Calculated properties

With SevenNet-l3i5 (machine-learned potential), we obtain for cubic perovskite MnSrO₃ (remark: not the ground state) a vL (polycrystal) of 5.857 km s⁻¹, a polycrystalline shear wave velocity of 3.575 km s⁻¹ and a ΘD (elastic) of 518.4 K. Calculations on TlCoCr₂ (No. 225) with SevenNet-l3i5 (machine-learned potential) yield a vL (polycrystal) of 4.338 km s⁻¹, a polycrystalline shear wave velocity of 1.734 km s⁻¹ and a ΘD (elastic) of 237.9 K. In the lab, Pt (Fm-3m) shows a longitudinal speed of sound of 3.96 km/s (298 K), a transverse speed of sound of 1681 m/s (polycrystal, 293 K) and a Debye temperature of 225 K (fcc, 298 K). With MACE-MPA-0 (machine-learned potential), we obtain for Pt (Fm-3m) a vL (polycrystal) of 3.913 km s⁻¹, a polycrystalline shear wave velocity of 1.543 km s⁻¹ and a ΘD (elastic) of 207.9 K. With DFT (PBEsol), we obtain for rock-salt GeSe (No. 225) a vL (polycrystal) of 4.763 km s⁻¹, a polycrystalline shear wave velocity of 2.913 km s⁻¹ and a ΘD (elastic) of 344.3 K. With SevenNet-l3i5 (machine-learned potential), we obtain for InAlMn₆ (No. 200) a vL (polycrystal) of 5.091 km s⁻¹, a polycrystalline shear wave velocity of 2.677 km s⁻¹ and a ΘD (elastic) of 383.9 K. Calculations on B2 RuAl with SevenNet-l3i5 (machine-learned potential) yield a vL (polycrystal) of 6.129 km s⁻¹, a polycrystalline shear wave velocity of 2.871 km s⁻¹ and a ΘD (elastic) of 403.4 K. In experiments on Rh (Fm-3m), the longitudinal speed of sound is 6190 m/s, the transverse speed of sound is 3470 m/s and the Debye temperature is 478 K (from elastic constants). Calculations on Rh with CHGNet 0.3.0 (machine-learned potential) yield a vL (polycrystal) of 5.012 km s⁻¹, a polycrystalline shear wave velocity of 2.159 km s⁻¹ and a ΘD (elastic) of 299.7 K. Calculations on ZrPtSi (F-43m) (on the lattice of TiPtSi) with PET-OMat-S+D3(BJ) (machine-learned potential) yield a vL (polycrystal) of 5.947 km s⁻¹, a polycrystalline shear wave velocity of 2.813 km s⁻¹ and a ΘD (elastic) of 370.0 K. As measured, SnSe (Pnma) has a transverse speed of sound of 1250 m/s (ultrasonic pulse echo). As measured, SnSe (orthorhombic distorted rock salt, Pnma) has a Debye temperature of 188 K (300 K). As measured, SnSe (α, Pnma) has a longitudinal speed of sound of 2717 m/s. Calculations on rock-salt SnSe (No. 225) with r2SCAN meta-GGA yield a vL (polycrystal) of 3.996 km s⁻¹, a polycrystalline shear wave velocity of 2.303 km s⁻¹ and a ΘD (elastic) of 253.1 K. With MACE-MPA-0 (machine-learned potential), we obtain for Co₂Mo (No. 227) a vL (polycrystal) of 5.688 km s⁻¹, a polycrystalline shear wave velocity of 3.052 km s⁻¹ and a ΘD (elastic) of 442.8 K. With SevenNet-0 (machine-learned potential), we obtain for AlNiMnTa (No. 216) a vL (polycrystal) of 4.951 km s⁻¹, a polycrystalline shear wave velocity of 1.954 km s⁻¹ and a ΘD (elastic) of 277.0 K. With SevenNet-l3i5 (machine-learned potential), we obtain for CuK₂PCl₆ (No. 225) a vL (polycrystal) of 3.794 km s⁻¹, a polycrystalline shear wave velocity of 1.345 km s⁻¹ and a ΘD (elastic) of 156.6 K.